First-principles data

Within r2SCAN meta-GGA, FeO (space group P4₂/mmc, no. 131) (remark: not the ground state; doubtful) is found to have a net spin moment of 1.96 μ_B/atom.

Within DFT-LDA, Pt₃CoFe₄ (space group I4/mmm, no. 139) is found to have a net spin moment of 1.69 μ_B/atom.

Within DFT (PBEsol), CoTiNiAl (space group Pmmm) (on the lattice of CoPtNiAl) is found to have a net spin moment of 0.00 μ_B/atom.

Within SCAN, L10-ordered MnIr (+2.4% biaxial strain in the (110) plane) is found to have a net spin moment of 0.00 μ_B/atom.

V₃RuO₈ (space group Cmmm, no. 65) (-1.5% uniaxial strain along [001], other dimensions held) was studied in DFT (PBEsol), where its net spin moment equals 0.06 μ_B/atom.

MnGeO₃ (space group R3c, no. 161) (-3.6% biaxial strain in the (0001) plane) was studied in DFT (PBE), where its net spin moment equals 0.00 μ_B/atom.

TaFeS₄ (space group Cmmm, no. 65) (+1% biaxial strain in the (001) plane, other dimensions held) was studied in DFT (PBE), where its net spin moment equals 0.00 μ_B/atom.

Within RPBE, Cu₇Co₂Fe₃ (space group P4̄m2, no. 115) (at 8 GPa) is found to have a net spin moment of 0.93 μ_B/atom.

Within DFT (PBEsol), Zn₃MnSeTe₃ (space group Amm2, no. 38) (at 4 GPa) is found to have a net spin moment of 0.62 μ_B/atom.

Within r2SCAN+rVV10, ZnMnO₂ (space group P1, no. 1) is found to have a net spin moment of 0.00 μ_B/atom.

CrWO₄ (space group Cmmm, no. 65) was studied in DFT (PBEsol), where its net spin moment equals 0.00 μ_B/atom.

MnFeO₂ (space group C2/m, no. 12) was studied in revPBE, where its net spin moment equals 0.00 μ_B/atom.

Within DFT (PBE), CrKAs₂S₇ (space group C2, no. 5) is found to have a net spin moment of 0.27 μ_B/atom.

A free-standing 2D crystal of TiMnCl₆ (-1.2% biaxial strain in its plane) was studied in DFT (PBEsol), where its net spin moment equals 0.62 μ_B/atom.

FeMnSSe (space group R3m) was studied in vdW-DF, where its net spin moment equals 1.25 μ_B/atom.

Within SCAN, NbTiO₄ (space group I4̄m2, no. 119) (+2.25% shear strain between [100] and [001]) is found to have a net spin moment of 0.12 μ_B/atom.

MoNiSi (space group F-43m) was studied in r2SCAN meta-GGA, where its net spin moment equals 0.62 μ_B/atom.

NiPtCoFe (space group Pmmm, no. 47) (+4.5% shear strain between [010] and [100]) was studied in DFT (PBE), where its net spin moment equals 1.42 μ_B/atom. Experiment gives unstrained Fe0.25Co0.25Ni0.25Pt0.25 (alloy, Fm-3m) a saturation moment per atom of 1.456 μB (50 K, isothermal magnetization curve).

VNb₅Cr₃O₂₁ (space group Cm, no. 8) was studied in PBE+U, where its net spin moment equals 0.20 μ_B/atom.

Within DFT-LDA, VPtS4 (space group P2/m) (at 1 GPa) is found to have a net spin moment of 0.18 μ_B/atom.

Within DFT (PBEsol), Al₂Co (space group P3̄m1, no. 164) (at 8 GPa) is found to have a net spin moment of 0.10 μ_B/atom.

Cr₄MgSe₈ (space group R3m, no. 160) was studied in DFT (PBE), where its net spin moment equals 0.78 μ_B/atom.

Within PBE+U, SnHfMn₂O₆ (space group R3, no. 146) is found to have a net spin moment of 0.00 μ_B/atom.

Within DFT-LDA, Mn2CoPd (space group P4/mmm) is found to have a net spin moment of 2.08 μ_B/atom.

Within LAK, Al₂In₂Eu (space group Imm2, no. 44) is found to have a net spin moment of 1.40 μ_B/atom.

MnPd (space group Pm3̄m, no. 221) (at 10 GPa) was studied in MS2, where its net spin moment equals 2.25 μ_B/atom.

Within r2SCAN meta-GGA, CdFeSi2O6 (space group C2/c) is found to have a net spin moment of 0.40 μ_B/atom.

VKRbF₅ (space group C2/m, no. 12) was studied in PBE+U, where its net spin moment equals 0.00 μ_B/atom.

CuZnSn2O6 (space group R3) (at 4 GPa) was studied in DFT (PBE), where its net spin moment equals 0.10 μ_B/atom.

Within DFT (PBE), Co3Pd (space group P-3m1) is found to have a net spin moment of 1.33 μ_B/atom.

GaCoBa₂O₅ (space group Ima2, no. 46) was studied in r2SCAN meta-GGA, where its net spin moment equals 0.38 μ_B/atom.

Within r2SCAN meta-GGA, Co₃Fe₉O₁₆ (space group P4̄m2, no. 115) is found to have a net spin moment of 0.89 μ_B/atom.